compound, symmetry, system, lab value, theory, remark, result
1T-TaS₂, -, -, -, r²SCAN+rVV10, -, density of states within about 0.2 eV of the Fermi energy 0.491 states/eV per atom; Fermi-surface average of vF 5.438 10⁵ m/s
HfTa₂NbC₄, #139, "biaxial ε∥ = +2.25%, (110) plane", -, DFT-PBEsol, -, lattice constant a 4.503 Å; c-axis lattice parameter 9.156 Å; ρ_calc 12.19 g/cm^3; mean nearest-neighbour (NN) spacing 2.252 Å; shortest C nearest-neighbour distance 2.252 Å; longest center-to-vertex distance in the C coordination polyhedron 2.293 Å
Hg₂ZnTe₃, #5, +1% uniaxial strain parallel to [100], -, DFT-PBE, doubtful, harmonic mean of the directional hole effective masses 0.496 m_0
2H-SiC, P63mc, -0.5% uniaxial strain along [0001], -, non-SCC DFTB (tight binding), -, lowest zone-centre optic mode frequency (negative when imaginary) 274.1 1/cm
TiZr2Se6, Immm, -, -, DFT-PBE, -, ρ_calc 5.672 g/cm^3; mean nearest-neighbour (NN) spacing 2.739 Å; lattice constant a 4.880 Å; unit-cell parameter b 6.611 Å; c-axis lattice parameter 12.78 Å; mean distance between the selenium site and the 10 closest atoms 3.090 Å
NaLiBi₂O₆, #146, -, -, DFT-PBEsol, -, lattice constant a 5.529 Å; c-axis lattice parameter 14.29 Å; ρ_calc 7.164 g/cm^3; mean nearest-neighbour (NN) spacing 2.114 Å
mu-phase Ta₇Fe₆, -, -, -, DFT-PBE, -, net magnetic moment μ 0.6 Bohr magnetons per atom
In₈P₅As₃, #6, -, -, DFT-PBE, -, shortest As nearest-neighbour distance 2.647 Å; longest center-to-vertex distance in the As coordination polyhedron 2.671 Å
KVRe₂O₈, #164, -, -, PBE+U, -, lattice constant a 5.844 Å; c-axis lattice parameter 7.331 Å
B2 ScAg, #221, -, -, RPBE, -, density of states within about 0.2 eV of the Fermi energy 0.875 states/eV per atom; Fermi-surface average of vF 4.216 10⁵ m/s; c11 109.2 GPa
LuSbAs, #5, "under uniaxial strain of +3% in the [010] direction, other dimensions fixed", -, DFT-PBEsol, -, "density of states within about 0.4 eV of the Fermi energy 0.307 states/eV per atom; strain energy per atom 9.161 meV atom⁻¹; σ (uniaxial, tension positive) 4.218 GPa"
Heusler ScPd2In, Fm-3m, -, -, PET-OMat-S (machine-learned potential), -, polycrystalline longitudinal elastic wave velocity vl 4.310 km/s; polycrystalline transverse sound velocity 1.921 km/s; Debye temperature from elastic constants 246.9 K
CrCo₃, #166, -, -, DFT (r2SCAN), -, net magnetic moment μ 1.3 Bohr magnetons per atom
Ni₃Sn₃In, #8, -, -, vdW-DF2, -, heat of formation 0.0 eV/atom
Al₃NP₂, #119, -, -, SevenNet-l3i5 (machine-learned potential), -, polycrystalline shear modulus in the Voigt-Reuss-Hill approximation 43.83 GPa; Young's modulus E in the Hill approximation 113.5 GPa; c11 159.4 GPa; c12 52.94 GPa; c13 76.18 GPa; c33 107.8 GPa
AgCuS, #63, -, "AgCuS (room-temperature orthorhombic (beta), Cmc21): band gap = 1.25 eV (powder, 300 K, diffuse reflectance)", revPBE+D3(BJ), -, calculated min. direct gap 0.318 eV
Al₃AsSb₂, #156, "biaxial ε∥ = -2%, (101̄0) plane", -, PET-OMAD-S (machine-learned potential), without LO-TO splitting, highest optical phonon frequency at Γ 359 1/cm
TiGeSiO₆, #3, -, -, AM05, -, me* 2.65 m_0
GeSi₁₅, #38, "biaxial ε∥ = +1.5%, (010) plane", -, optB88-vdW, doubtful, me* 0.50 m_0
GaAl3N4, Pm, Pm order with 38% unlike pairs, "Al0.75Ga0.25N (alloy, wurtzite, P63mc): band gap = 5.25 eV (film, 300 K, deep-UV photoluminescence)", HSE06@PBE, -, calculated band gap Eg 4.9 eV
ZrTa₅C₆, #12, -, -, PW91, -, density of states within about 0.4 eV of the Fermi energy 0.308 states/eV per atom
Ti₂MnOs, #225, at a pressure of 1.5 GPa, -, DFT-PBE, -, lowest zone-centre optic mode frequency (negative when imaginary) 202.3 1/cm
WSe3, P4/ncc, -, -, LAK, -, me* 0.40 m_0
GeWO₅, #25, -, -, DFT-PBEsol, -, heat of formation -1.7 eV/atom
MgZnO₂, #156, ordered P3m1 structure with 38% unlike-atom pairs, -, DFT-PBEsol, -, ρ_calc 4.259 g/cm^3; mean nearest-neighbour (NN) spacing 1.973 Å; lattice constant a 3.265 Å; c-axis lattice parameter 20.55 Å
Sr₂HfTiO₆, #38, -, -, DFT-PBE, -, lattice constant a 8.011 Å; unit-cell parameter b 5.784 Å; c-axis lattice parameter 5.846 Å; ρ_calc 6.101 g/cm^3; mean nearest-neighbour (NN) spacing 2.086 Å
BP, P63/mmc, +1% uniaxial strain along [1-100], -, vdW-DF-cx, -, "strain energy per atom 1.837 meV atom⁻¹; σ (uniaxial, tension positive) 3.722 GPa"
HgZnTe₂, #115, -2.25% uniaxial strain parallel to [110], -, PET-OMat-S+D3(BJ) (machine-learned potential), -, lowest zone-centre optic mode frequency (negative when imaginary) 26.50 1/cm
Ga2PAs, P3m1, -, -, DFT-PBE, without LO-TO splitting, highest optical phonon frequency at Γ 343 1/cm
zinc-blende CdTe, F-43m, +3% shear strain between [110] and [001], "unstrained CdTe (zinc blende, F-43m): band gap = 1.5 eV", HSE06@PBE, -, calculated min. direct gap 1.371 eV
Ba₂ZrSnO₆, #225, "biaxial ε∥ = +2%, (001) plane", "unstrained BaZr0.5Sn0.5O3 (alloy, Pm-3m): band gap = 4.2 eV (UV-vis diffuse reflectance at room temperature)", HSE06@PBE, -, calculated min. direct gap 5.250 eV
NaLiNbS₂, #156, -, -, vdW-DF-cx, -, cell volume per atom 20 Å^3/atom